Formula; Symmetry; System; Functional; Result; expt.
NbCl4 (niobium chloride); C2/m; -; r2SCAN+rVV10; cell volume per atom 24 A^3/atom; volume 24.57 Å³/atom (diffraction)
ZnSb2F8; C2/m; -; HSE06; theoretical E_gap 5.8 eV; -
SrTi(AsO4)2; C2/m; -; TASK; theoretical E_g,dir^TASK − E_g,fund^TASK 0.00 eV; -
CsSb2S4; P-1; (10-1)-oriented surface; r2SCAN; specific surface energy 0.1 J/m^2; -